Calculated properties

Measurements on unstrained Co2Al5 (P63/mmc) find a volume of 13.67 Å³/atom (diffraction). We ran LDA on Co₂Al₅ [C2/m, no. 12] (biaxially strained by +0.8% in the (100) plane) and found that its volume is 13.3 Å³ per atom.
When Y₃In₂AlN₆ [P4mm, no. 99] is calculated with PET-OMAD-S (machine-learned potential), the volume is 12.9 Å³ per atom.
In the lab, GaN (P63mc) shows a volume of 11.52 Å³/atom (diffraction). We ran LDA on wurtzite GaN [P63mc] and found that its volume is 11.1 Å³ per atom.
In the lab, RuTa (Pm-3m) shows a volume of 16.19 Å³/atom (diffraction). When B2 RuTa is calculated with r²SCAN, the volume is 15.8 Å³ per atom.
We ran r²SCAN on Ce₂AsN₂ [I4/mmm, no. 139] (at a pressure of 2 GPa) and found that its volume is 19.0 Å³ per atom.
Experiment gives unstrained Bi2Te3 (R-3m) a volume of 33.87 Å³/atom (diffraction). When Bi₂Te₃ [R-3m, no. 166] (biaxially strained by -1.6% in the (0001) plane) is calculated with PET-OMAD-S+D3(BJ) (machine-learned potential), the volume is 31.1 Å³ per atom.
We ran SevenNet-l3i5+D3(BJ) (machine-learned potential) on ordered GaTe₀.₅Se₀.₅ [P-3m1, no. 164] (P-3m1 configuration, 10% heteroatomic pairs) and found that its volume is 27.6 Å³ per atom.
When Sr₂MnCoO₆ [P4/mmm, no. 123] (biaxially strained by -1% in the (110) plane) is calculated with PET-OMat-S (machine-learned potential), the volume is 11.5 Å³ per atom.